First-principles data

formula, symmetry, system, experiment, theory, average volume per atom [Å³ per atom]
Ca2SrMg, Cmmm, -, -, PBEsol, 38
shcherbinaite (V2O5), -, under biaxial strain of -1.5% in the (100) plane, unstrained V2O5 (Pmmn): volume = 12.65 Å³/atom (diffraction), PBEsol, 12
NbHf2Ge, #123, -, -, r2SCAN, 19
YAcNa2Te4, #10, -, -, MS0, 34
Si4CGe3, P-4m2, -, -, HSE12, 18
Zr4SeS, C2/m, -, -, GFN1-xTB (tight binding), 26
perovskite FeSrO3, -, -, -, r2SCAN, 11
Cd3HgTe4, R3m, at 0.5 GPa, -, Stillinger-Weber (force field), 34
MgLa3Y2, P4/mmm, +1.5% uniaxial strain along [110], -, OFR2, 33
Si4GeC3, #215, under biaxial strain of -0.8% in the (001) plane, -, PBEsol, 12
Li2CsSbBr6, #148, -, -, r2SCAN+D3(BJ), 36
SnY, #63, -, -, SevenNet-l3i5 (machine-learned potential), 28
15R-ZnS, -, -1.5% [1-100] uniaxial strain, "unstrained ZnS (15-layer polytype, R3m): volume = 19.85 Å³/atom (diffraction)", LDA, 19
Ga2InN3, #119, -1.5% [001] uniaxial strain, -, r2SCAN, 13
AuBa2, #225, -, -, HSE06, 43
ordered Sr0.5Ca0.5Fe2Ge2, #65, -, -, PET-OMat-S (machine-learned potential), 17